First-principles data

Q: What does DFT (PBEsol) give for H2InFeO4 (Pm)?
A: The total magnetic moment per atom is 0.0 Bohr magnetons per atom.

Task: estimate the PBE+U result for W4Gd9Sb (P63/mmc).
Answer: total magnetic moment per atom 5.0 Bohr magnetons per atom

Task: estimate the DFT (PBEsol) result for GdPt3 (Pm-3m).
Answer: total magnetic moment per atom 1.8 Bohr magnetons per atom

Q: What does DFT-LDA give for NiPtCoFe (P2/m)?
A: The total magnetic moment per atom is 1.3 Bohr magnetons per atom.
When NiPtCoFe (alloy, Fm-3m) is measured, the saturation moment per atom is 1.452 μB (50 K, isothermal magnetization).

Q: What does r2SCAN meta-GGA give for CuCoNb2 (P4/mmm)?
A: The total magnetic moment per atom is 0.5 Bohr magnetons per atom.

Task: estimate the WC result for Bi3Eu (P4/mmm).
Answer: total magnetic moment per atom 0.0 Bohr magnetons per atom

Q: What does rev-vdW-DF2 give for Co7Ir3 (P3m1)?
A: The total magnetic moment per atom is 1.2 Bohr magnetons per atom.

Task: estimate the DFT (PBEsol) result for Ni3CdCs4F12 (R-3m) (+3.6% (0001) biaxial strain).
Answer: total magnetic moment per atom 0.3 Bohr magnetons per atom

Q: What does DFT-LDA give for WVS4 (P-6m2)?
A: The total magnetic moment per atom is 0.0 Bohr magnetons per atom.

Q: What does vdW-DF give for CoNi2Pd2 (R3m)?
A: The total magnetic moment per atom is 0.7 Bohr magnetons per atom.

Task: estimate the HSE06 hybrid DFT result for Mn2SbBr (P3m1).
Answer: total magnetic moment per atom 0.0 Bohr magnetons per atom

Q: What does DFT (PBE) give for Mn2V5B7 (Cmmm)?
A: The total magnetic moment per atom is 0.0 Bohr magnetons per atom.

Task: estimate the DFT-LDA result for Ga3Ni12Hf (P4/mmm) (+1% (001) biaxial strain).
Answer: total magnetic moment per atom 0.0 Bohr magnetons per atom

Task: estimate the DFT (PBE) result for WVO5 (Amm2).
Answer: total magnetic moment per atom 0.1 Bohr magnetons per atom

Q: What does PBE+U give for VTiO4 (Pmn21) (+1.5% biaxial (001) strain at constant perpendicular cell length)?
A: The total magnetic moment per atom is 0.2 Bohr magnetons per atom.

Task: estimate the WC result for Mn (I4/mmm).
Answer: total magnetic moment per atom 0.0 Bohr magnetons per atom

Q: What does DFT (PBE) give for a free-standing 2D crystal of cobalt dichloride (CoCl2) (uniaxial Δa/a_0 = -0.75%, with a the shortest lattice vector)?
A: The total magnetic moment per atom is 1.0 Bohr magnetons per atom.

Q: What does DFT (PBE) give for ordered MnS0.5Te0.5 (Cm) (fixed Cd2STe cell)?
A: The total magnetic moment per atom is 2.5 Bohr magnetons per atom.

Task: estimate the r2SCAN meta-GGA result for Heusler AlMn2V (Fm-3m) (remark: doubtful).
Answer: total magnetic moment per atom 0.5 Bohr magnetons per atom
When it is measured, the saturation moment per atom is 0.485 μB (L21, 5 K).

Q: What does DFT (PBE) give for Co3Cu (P4/mmm)?
A: The total magnetic moment per atom is 1.2 Bohr magnetons per atom.

Task: estimate the DFT (PBEsol) result for VSnS4 (Cmmm) (at 2 GPa).
Answer: total magnetic moment per atom 0.2 Bohr magnetons per atom

Q: What does DFT (PBEsol) give for Co6FeMn (P4/mmm) (remark: doubtful)?
A: The total magnetic moment per atom is 1.5 Bohr magnetons per atom.

Q: What does LAK give for NiRb2O2 (I4/mmm)?
A: The total magnetic moment per atom is 0.4 Bohr magnetons per atom.

Task: estimate the r2SCAN meta-GGA result for L12 Ni3Fe (Pm-3m).
Answer: total magnetic moment per atom 1.3 Bohr magnetons per atom
When it is measured, the saturation moment per atom is 1.22 μB (single crystal, 300 K, atomically ordered, volume magnetization).

Task: estimate the DFT (PBE) result for MnMgS2 (P-4m2).
Answer: total magnetic moment per atom 0.0 Bohr magnetons per atom

Q: What does RPBE give for NiCoO2 (R-3m)?
A: The total magnetic moment per atom is 0.2 Bohr magnetons per atom.

Task: estimate the r2SCAN meta-GGA result for TlInCr4O9 (C2/m).
Answer: total magnetic moment per atom 0.7 Bohr magnetons per atom

Task: estimate the r2SCAN meta-GGA result for CoCuRuTa (Pmmm) (at a pressure of 7.5 GPa).
Answer: total magnetic moment per atom 0.2 Bohr magnetons per atom

Task: estimate the r2SCAN meta-GGA result for a free-standing 2D crystal of WCrPb2Te6.
Answer: total magnetic moment per atom 0.3 Bohr magnetons per atom

Task: estimate the AM05 result for SnInNiMn (F-43m).
Answer: total magnetic moment per atom 1.0 Bohr magnetons per atom

Q: What does DFT (PBEsol) give for In4FeMnO8 (F-43m) (remark: not the ground state)?
A: The total magnetic moment per atom is 0.7 Bohr magnetons per atom.

Q: What does DFT (PBE) give for Co2CuGe2 (Pmma) (+1.6% biaxial (100) strain at constant perpendicular cell length)?
A: The total magnetic moment per atom is 0.1 Bohr magnetons per atom.